Computed values

When ScInN2 (Pmm2) is calculated with revPBE (remark: doubtful: it includes the strain energy of another functional's geometry), the formation energy is -0.6 eV per atom.

We ran WC on Ba2ZrPbO6 (P4/mmm) and found that its shear modulus (Hill average) is 83.07 GPa, its Young's modulus (Hill average) is 207.5 GPa, its elastic constant C11 is 243.1 GPa, its elastic constant C12 is 100.2 GPa and its elastic constant C13 is 68.94 GPa.

When Hf4Zr2C3N3 (Cm) (-2.4% equibiaxial strain in (010)) is calculated with RPBE, the computed band gap is 0.0 eV.

As measured, Lu2Si2O7 (C2/m) has a volume of 12.51 Å³/atom (293 K, diffraction). When Lu2Si2O7 (C2/m) is calculated with PET-OMat-S+D3(BJ) (machine-learned potential), the volume is 12 Å³ per atom.

When a 2D sheet of TaWS4 (under an in-plane biaxial strain of +3%) is calculated with r²SCAN, the density of states within about 0.2 eV of the Fermi level is 0.339 states/eV per atom.

We ran PBE+D4 on BiSbO4 (P21/c) and found that its lowest optical phonon at the zone centre (negative if imaginary) is 46.61 cm⁻¹.

When a 2D sheet of SnZnS2 is calculated with SCAN (remark: doubtful), the ionization energy is 6.2 eV.

We ran GGA-PBEsol on Co2Pd (P-3m1) and found that its density of states within about 0.2 eV of the Fermi level is 0.849 states/eV per atom, its mean Fermi velocity is 3.827 10⁵ m/s, its spin polarisation near the Fermi level is -59.45 % and its largest spin moment on one atom is 1.751 μB.